Computed values

## ordered Mg₀.₅Zn₀.₅S (space group Cm), +2.4% biaxial strain parallel to (001), zero out-of-plane strain
PBEsol results
energy difference ΔE with respect to the unstrained lattice: 9.966 meV per atom
average in-plane stress (tensile positive): 3.434 GPa

## Ga₂AlN₃ (space group P6₃mc)
r2SCANh results
computed direct gap Eg,dir: 3.736 eV
observed: Ga2AlN3 (alloy, P63mc): band gap 4.09 eV (film, photoluminescence peak)

## ordered PdSe₀.₇₅S₁.₂₅ (space group R3), +1% (101̄0) biaxial strain
r2SCAN results
volume: 18.6 A^3/atom

## HfWCN (space group P3m1)
PBE results
N(E) within ~0.2 eV of EF: 0.385 states/eV per atom
average vF: 3.521 10⁵ m/s
direction-averaged Drude plasma frequency: 3.590 eV
intraband plasma frequency ωp (E ∥ ab): 4.293 eV
unscreened plasma frequency along c: 1.343 eV
ρ0λ averaged over transport directions: 15.64 10⁻¹⁶ Ω m²

## ordered Hf₀.₂₅Zr₀.₇₅O₂ (space group C2/m)
PBE results
computed bandgap energy: 3.63 eV

## NiSi (space group Pmmn)
SevenNet-l3i5 (machine-learned potential) results
remark: doubtful: it relaxed to a cell whose proportions differ from the given one's by over 8%
volume: 11.7 A^3/atom
observed: NiSi (Pnma): volume 12.10 Å³/atom (diffraction)

## SnSe (space group P4₂/mmc), fixed PtSe cell
r2SCAN results
average vF: 6.471 10⁵ m/s
C11: 84.49 GPa
C12: 175.4 GPa
C13: 212.4 GPa
C33: 312.9 GPa
C44: -72.60 GPa

## CaTiO₃ (space group R3m)
AM05 results
volume: 11.5 A^3/atom
observed: CaTiO3 (Pnma): volume 11.17 Å³/atom (diffraction)

## SnGeSi (space group Pmm2), under uniaxial strain of -1.5% in the [001] direction
PET-OMAD-S (machine-learned potential) results
volume: 25.2 A^3/atom

## BaSnS₂ (space group P2₁/c), under uniaxial strain of -1% in the [010] direction
r2SCAN results
static relative permittivity: 14.7

## PtPdAu₂ (space group P2/m)
EAM (force field) results
bulk modulus K: 191 GPa

## PdNi₂Sn (space group Fm3̄m)
LDA (VWN) results
computed bandgap energy: 0.00 eV

## Pb₂BiTaO₆ (space group R3̄)
LDA results
electron effective mass: 0.81 m_0

## TaNbO₅ (space group Pm), uniaxial strain ∥ [100]: -2.25%, transverse dimensions constant
PBEsol results
remark: doubtful
electron effective mass: 0.46 m_0

## WMo₆C₇ (space group Cm), +2% biaxial strain parallel to (100), zero out-of-plane strain
PBE results
remark: doubtful
energy difference ΔE with respect to the unstrained lattice: 20.70 meV per atom

## Cs2SBr3I3 (space group R3m)
PBE results
remark: doubtful
electron effective mass: 0.30 m_0